Simulation summary

r²SCAN+U run on monoclinic In11Mo12SbO48 (space group C2/m) finished: mean atomic volume = 12 A^3/atom
r²SCAN+U run on Ca10AlTi8TaSi10O50 (space group P-1) finished: mean atomic volume = 12 A^3/atom
GGA-PBEsol run on tetragonal HoCoGa3Ge (space group I4mm) finished: mean atomic volume = 17 A^3/atom
r²SCAN+U run on triclinic Li2Cu5Si4O14 (space group P-1) finished: mean atomic volume = 11 A^3/atom; vs measured: volume = 10.82 Å³/atom (diffraction)
r²SCAN run on Fe2Ga3 (space group P-3m1) finished: mean atomic volume = 15 A^3/atom
GGA-PBEsol run on Ti4AlBi2 (space group I4/mcm) finished: mean atomic volume = 19 A^3/atom
r²SCAN+rVV10 run on alpha-tantalum finished: mean atomic volume = 18 A^3/atom; vs measured: volume = 18.06 Å³/atom (diffraction)
vdW-DF-cx run on TiTaSe (space group P4/nmm) finished: mean atomic volume = 18 A^3/atom
r²SCAN run on tetragonal LiCuAl2Te4 (space group I-4) finished: mean atomic volume = 28 A^3/atom
r²SCAN+rVV10 run on PbTbCuSe3 (space group Pnma) finished: mean atomic volume = 24 A^3/atom
HSE run on orthorhombic CuMgInTe3 (space group C2221) finished: mean atomic volume = 32 A^3/atom
r²SCAN run on Ni3PdSn4 (space group P21/m) finished: mean atomic volume = 18 A^3/atom
r²SCAN+rVV10 run on orthorhombic Sc4Sb3S (space group Cmmm) finished: mean atomic volume = 23 A^3/atom
r²SCAN+rVV10 run on orthorhombic NbWS4 (space group Pmmn) finished: mean atomic volume = 19 A^3/atom
r²SCAN run on hexagonal Sc3Bi2Te (space group P63/mmc) finished: mean atomic volume = 27 A^3/atom
r²SCAN+rVV10 run on PdAu (space group R-3m) finished: mean atomic volume = 16 A^3/atom
r²SCAN+rVV10 run on orthorhombic Sc4P3Se (space group Cmmm) finished: mean atomic volume = 19 A^3/atom
r²SCAN run on Nb5Si3 (space group I4/mcm) finished: mean atomic volume = 16 A^3/atom; vs measured: volume = 15.91 Å³/atom (diffraction)
HSE run on GaSb3O6 (space group Cmc21) finished: mean atomic volume = 17 A^3/atom
r²SCAN run on orthorhombic hafnium(IV) nitride (Hf3N4) (space group Cmcm) finished: mean atomic volume = 12 A^3/atom; vs measured: Hf3N4 (I-43d): volume = 10.75 Å³/atom (diffraction)
r²SCAN+rVV10 run on tetragonal AgMg2GaS4 (space group I-42m) finished: mean atomic volume = 22 A^3/atom
r²SCAN run on cubic LiAu7 (space group Fm-3m) finished: mean atomic volume = 17 A^3/atom
r²SCAN run on cubic Ge32OSe31 (space group Pm-3m) finished: mean atomic volume = 22 A^3/atom
r²SCAN run on triclinic Zr7Ta8CrC16 (space group P-1) finished: mean atomic volume = 12 A^3/atom
r²SCAN run on tetragonal Ta3Mn2 (space group P4/mmm) finished: mean atomic volume = 15 A^3/atom
r²SCAN run on Mo3Ni (space group Pm-3n), no spin finished: mean atomic volume = 14 A^3/atom
r²SCAN run on rhombohedral Ac6IrO12 (space group R-3) finished: mean atomic volume = 18 A^3/atom
r²SCAN+rVV10 run on orthorhombic HfAsS (space group Immm) finished: mean atomic volume = 19 A^3/atom
r²SCAN run on KTbGeS4 (space group P21) finished: mean atomic volume = 26 A^3/atom; vs measured: volume = 25.19 Å³/atom (298 K, diffraction)
r²SCAN+rVV10 run on orthorhombic BiGaO3 (space group Pcca) finished: mean atomic volume = 14 A^3/atom
r²SCAN run on tetragonal MnCo3Al4 (space group I4/mmm) finished: mean atomic volume = 12 A^3/atom
r²SCAN run on monoclinic Sc2SnO5 (space group C2/c) finished: mean atomic volume = 13 A^3/atom